Q: What does GGA-PBE give for PbTiO2Se in P4/mmm?
A: The crystallographic density D_x is 7.200 g/cm3, the mean distance to the closest neighbouring atom is 2.297 Å, the lattice parameter a is 4.018 Å, the lattice parameter c is 5.229 Å and the ⟨d_NN⟩ (Se site, 6-fold coordination) is 2.766 Å.

Task: estimate the GGA-PBE result for CaCu3Ti4O12 in Im-3.
Answer: crystallographic density D_x 4.913 g/cm3, mean distance to the closest neighbouring atom 2.013 Å, lattice parameter a 7.460 Å and ⟨d_NN⟩ (Ti site, 6-fold coordination) 1.981 Å
Experiment gives it a = 7.37 Å (diffraction).

Q: What does r²SCAN give for orthorhombic HgBe₃S₂Se₂ in Pmm2?
A: The crystallographic density D_x is 5.085 g/cm3, the mean distance to the closest neighbouring atom is 2.223 Å, the lattice parameter a is 3.651 Å, the b is 3.685 Å, the lattice parameter c is 10.91 Å and the ⟨d_NN⟩ (Be site, 4-fold coordination) is 2.198 Å.

Q: What does GGA-PBE give for rhombohedral Zr₂NbMoC₄ in R3m?
A: The crystallographic density D_x is 7.340 g/cm3, the mean distance to the closest neighbouring atom is 2.266 Å, the lattice parameter a is 3.234 Å, the lattice parameter c is 31.42 Å and the ⟨d_NN⟩ (Zr site, 6-fold coordination) is 2.323 Å.

Task: estimate the GGA-PBEsol result for tetragonal ErCoAuB₂ in I4̄m2.
Answer: crystallographic density D_x 12.14 g/cm3, mean distance to the closest neighbouring atom 2.179 Å, lattice parameter a 3.658 Å, lattice parameter c 9.094 Å and ⟨d_NN⟩ (Au site, 4-fold coordination) 2.291 Å

Task: estimate the GGA-PBEsol result for eta-Cu₂In in P6₃/mmc.
Answer: crystallographic density D_x 9.119 g/cm3, mean distance to the closest neighbouring atom 2.570 Å, lattice parameter a 4.387 Å, lattice parameter c 5.286 Å and mean radius of the first coordination shell around the copper site 2.784 Å
In the lab, it shows a = 4.27, c = 5.24 Å (NiAs type).

Q: What does GGA-PBE give for trigonal ScLuGa₂O₆ in P3̄m1?
A: The crystallographic density D_x is 6.429 g/cm3, the mean distance to the closest neighbouring atom is 2.005 Å, the lattice parameter a is 3.390 Å, the lattice parameter c is 11.82 Å and the ⟨d_NN⟩ (Ga site, 5-fold coordination) is 1.957 Å.

Q: What does GGA-PBE give for rhombohedral ordered Cs₀.₅Rb₀.₅Br in R3̄m?
A: The crystallographic density D_x is 3.353 g/cm3, the mean distance to the closest neighbouring atom is 3.573 Å, the lattice parameter a is 5.092 Å, the lattice parameter c is 25.01 Å and the ⟨d_NN⟩ (Br site, 6-fold coordination) is 3.605 Å.

Q: What does r²SCAN give for rhombohedral PbZnSTe in R3m?
A: The crystallographic density D_x is 5.821 g/cm3, the mean distance to the closest neighbouring atom is 2.649 Å, the lattice parameter a is 4.016 Å, the lattice parameter c is 26.48 Å and the ⟨d_NN⟩ (Pb site, 4-fold coordination) is 3.128 Å.

Q: What does GGA-PBE give for Ta2SbAsS10 in Pm (at 10 GPa)?
A: The crystallographic density D_x is 5.631 g/cm3.

Q: What does LDA give for monoclinic Mo₂F₅ in C2/c?
A: The crystallographic density D_x is 5.837 g/cm3, the mean distance to the closest neighbouring atom is 2.017 Å, the lattice parameter a is 7.922 Å, the b is 7.779 Å, the lattice parameter c is 6.202 Å and the lattice angle β of the conventional cell is 121.3 degrees.

Q: What does GGA-PBE give for monoclinic InAg₇O₄ in P2/m?
A: The crystallographic density D_x is 6.738 g/cm3, the mean distance to the closest neighbouring atom is 2.113 Å, the lattice parameter a is 4.921 Å, the b is 6.416 Å, the lattice parameter c is 7.357 Å and the lattice angle β of the conventional cell is 97.74 degrees.